Simulation summary

With PET-OMat-S+D3(BJ) (machine-learned potential), we obtain for TiSnO4 (titanium tin oxide) in #119 a mean lattice thermal conductivity at 300 K of 6.601 W/(m K), a lattice thermal conductivity across the c axis at 300 K of 8.360 W/(m K), a lattice thermal conductivity along the c axis at 300 K of 3.083 W/(m K) and a mean lattice thermal conductivity at 300 K with a single isotope of each element of 6.625 W/(m K).
Experimentally, CdSnAs2 (I-42d) has a thermal conductivity of 4 W/(m K) (298 K) and a thermal conductivity of 7.5 W/(m K) (polycrystal, 300 K). Calculations on CdSnAs2 in P-4m2 with PET-OMat-S (machine-learned potential) yield a mean lattice thermal conductivity at 300 K of 7.500 W/(m K), a lattice thermal conductivity across the c axis at 300 K of 7.866 W/(m K), a lattice thermal conductivity along the c axis at 300 K of 6.767 W/(m K) and a mean lattice thermal conductivity at 300 K with a single isotope of each element of 7.667 W/(m K).